Simulation summary

| Formula | Space group | Case | Theory | Remark | Result | observed |
|---|---|---|---|---|---|---|
| TiVCr intermetallic | Imma | - | r²SCAN | - | bulk elastic modulus 172 GPa | - |
| cesium sodium hafnium sulfide (Cs2Na2HfS4) | C222 | - | PBE0 | - | computed lowest direct band-gap energy E_dir 4.843 eV | - |
| h-boron nitride | - | under uniaxial strain of -3.6% in the [1-100] direction | LDA | - | E_strained − E_unstrained 31.88 meV per atom; uniaxial stress (tension positive) -32.62 GPa | - |
| HoIr3Cu2 intermetallic | P6/mmm | using the HoCo3Cu2 cell parameters | r²SCAN | - | mean density of states in a window of roughly ±0.2 eV centred on EF 1.439 states/eV per atom; spin polarization around the Fermi energy -41.26 %; largest single-site spin moment (m_max) 3.683 μ_B | - |
| CTe2 | Pbcn | - | GLLB-SC | doubtful | harmonic mean of the directional hole effective masses 0.503 m_e | - |
| Al3AsN2 | Cmc21 | +2.25% equibiaxial strain in (001) | HSE06 | - | computed lowest direct band-gap energy E_dir 2.836 eV; harmonic mean of the directional hole effective masses 0.933 m_e; E_strained − E_unstrained 13.24 meV per atom; average in-plane normal stress (+ tensile, − compressive) 6.799 GPa | - |
| Br2SSn2 | R-3m | - | LDA | - | bulk elastic modulus 35 GPa | - |
| CsCl-type GaRh | - | - | PBEsol | - | single-crystal elastic constant C44 77.12 GPa; isotropic Poisson ratio (VRH) 0.366; polycrystalline P-wave velocity 5.281 km/s; polycrystalline shear wave velocity 2.429 km/s; θD^el 341.7 K | - |
| barium iron fluoride (Ba2FeF6) | I4/mmm | - | r²SCAN | - | magnetic moment 0.44 μB/atom | - |
| S2SeSn5Te2 | C2/m | - | PET-OMat-S (machine-learned potential) | - | mean atomic volume 28.5 Å^3/atom | - |
| ClIP2Sr4 | R-3m | - | PET-MAD-S 1.6 (machine-learned potential) | - | minimum optical phonon frequency ω_min at the Γ point (imaginary modes negative) 39.27 1/cm | - |
| Ba3Sc2Bi4 intermetallic | C2/m | under biaxial strain of +1.5% in the (100) plane, other dimensions fixed | evGW0@r²SCAN | doubtful: the step to a band edge, which was taken from another method's bands, may not hold here | computed lowest direct band-gap energy E_dir 1.191 eV | - |
| cadmium tin diarsenide | Ama2 | - | r²SCAN+D3(BJ) | - | 589 nm reflectivity 33.33 %; RI at 589 nm 3.338; extinction coefficient k at 589 nm 1.100; RI at 193 nm 1.253; extinction coefficient k at 193 nm 2.350 | CdSnAs2 (I-42d): refractive index 3.7 (experimental value quoted from a compilation) |
| CdSeSnTe | - | 2D form, +1% equibiaxial in-plane strain | PET-OMat-S (machine-learned potential) | without LO-TO splitting | ω_max(Γ) 158 1/cm | - |
| sodium cyanide | Cc | under 0.5 GPa | AM05 | - | computed Eg 4.84 eV | - |
| cesium cadmium zinc germanide (Cs4CdZnGe2) | C2/m | - | PET-OMAD-S (machine-learned potential) | - | mean atomic volume 38.1 Å^3/atom | - |
| Hf2Se4TaTe2 | C2/m | - | r²SCAN+D3(BJ) | - | computed Eg 0.00 eV | - |
| C4S6 | P21/c | at 6 GPa | DSH | - | computed Eg 1.89 eV | - |
| Sc3GeN | Pm-3m | at 6 GPa | WC | - | mean density of states in a window of roughly ±0.2 eV centred on EF 0.554 states/eV per atom | - |
| titanium cobalt silicide (TiCoSi) | Pnma | under uniaxial strain of +1% in the [100] direction | PBEsol | - | mean atomic volume 12.7 Å^3/atom | - |
| Kr | P63/mmc | +1% uniaxial strain along [1-100] | rVV10 | - | mean atomic volume 42.3 Å^3/atom | - |
| Li3AgI4 | Pc | - | MACE-MPA-0 (machine-learned potential) | - | mean atomic volume 34.6 Å^3/atom | - |
| Ge2InMgPd8Pt2 | I4/mmm | +3.6% equibiaxial strain in (001) | SevenNet-l3i5 (machine-learned potential) | - | E_strained − E_unstrained 13.20 meV per atom; average in-plane normal stress (+ tensile, − compressive) 3.289 GPa | - |
| indium lithium oxide (InLiO2) | P63/mmc | - | r²SCAN | - | mean atomic volume 13.5 Å^3/atom | - |